monoclinic Ba3Zn2Sn2Pb2 intermetallic [Cm] / DFT-PBEsol / volume 32 Å³ per atom
Ba2As5P [Cm] / DFT-r2SCAN / volume 28 Å³ per atom
tetragonal MoCs2OF5 [I4mm] / DFT-r2SCAN / volume 21 Å³ per atom
rhombohedral potassium lanthanum bromide K3LaBr6 [R-3] / PET-OMat-S (machine-learned potential) / volume 42 Å³ per atom
orthorhombic calcium iridium palladium nitride Ca2IrPdN2 [Pmmm] / DFT-r2SCAN / volume 17 Å³ per atom
monoclinic Mo2TiS3Se3 [Cm] / DFT (LDA) / volume 18 Å³ per atom
chalcopyrite silver gallium sulfide [I-42d] / DFT-HSE06 / volume 22 Å³ per atom; vs measured: volume 21.15 Å³/atom (diffraction)
orthorhombic indium gallium aluminum phosphide InGaAlP3 [Pmm2] / DFT-r2SCAN / volume 22 Å³ per atom